compound  symmetry  system  functional  remark  result  lab value
hcp Rh  P63/mmc  P = 1.5 GPa  rSCAN  -  volume 13.8 Å³/atom  Rh (Fm-3m) at ambient pressure: volume = 13.75 Å³/atom (diffraction)
Sn3CdO4  C2/m  -  rev-vdW-DF2  -  volume 17.3 Å³/atom  -
YTiO3  R3c  -  SevenNet-l3i5 (machine-learned potential)  without LO-TO splitting  top optical phonon 486 cm-1  YTiO3 (Pnma): highest zone-centre phonon = 650 cm⁻¹ (single crystal, 80 K, polarized Raman scattering)
LuSe  Fm-3m  on the lattice of LuS  PBE+D3(BJ)  without LO-TO splitting  top optical phonon 245 cm-1  -
ordered Cd0.5Hg0.5Te  P-4m2  biaxial ε∥ = +2%, (100) plane  PBEsol  without LO-TO splitting  top optical phonon 140 cm-1  -
SrPbHfTiO6  Pmmm  biaxially strained by +3% in the (001) plane, cell otherwise fixed  LDA  -  hole mass (harmonic mean over directions) 0.498 m_e  -
ordered ZrGe0.5Si0.5O4  R3m  -  PET-OMat-S (machine-learned potential)  -  volume 24.9 Å³/atom  -
ordered Ga0.6Al0.4Sb0.8As0.2  R3m  -  PET-OMAD-S (machine-learned potential)  -  shear modulus (Hill average) 27.98 GPa; Young's modulus (Hill average) 71.04 GPa; elastic constant C11 92.81 GPa; elastic constant C12 32.03 GPa; elastic constant C13 27.54 GPa; elastic constant C33 102.7 GPa  -
TaPBr  P-3m1  -  LDA  -  calculated band gap 0.00 eV  -
Pd  Fm-3m  -  LDA  -  volume 14.1 Å³/atom  volume = 14.71 Å³/atom (diffraction)
PbSc2B2O7  R32  uniaxial strain ∥ [0001]: +2%  r2SCAN  -  volume 16.9 Å³/atom  -
PbTi2SnS6  P4/mmm  -  SCAN  doubtful  density of states within about 0.2 eV of the Fermi level 0.197 states/eV per atom  -
Hg3Cd  P63/mmc  -  PBE+SOC  doubtful  density of states within about 0.2 eV of the Fermi level 0.291 states/eV per atom  -
BaMgS2  R-3m  -  PBE  without LO-TO splitting  top optical phonon 257 cm-1  -
Zn5S4Te  R3m  -  Stillinger-Weber (force field)  -  lowest optical phonon at the zone centre (negative if imaginary) 45.47 cm⁻¹  -
Ba2PbHf3O9  P4/mmm  P = 5 GPa  PBE  -  calculated band gap 3.48 eV  -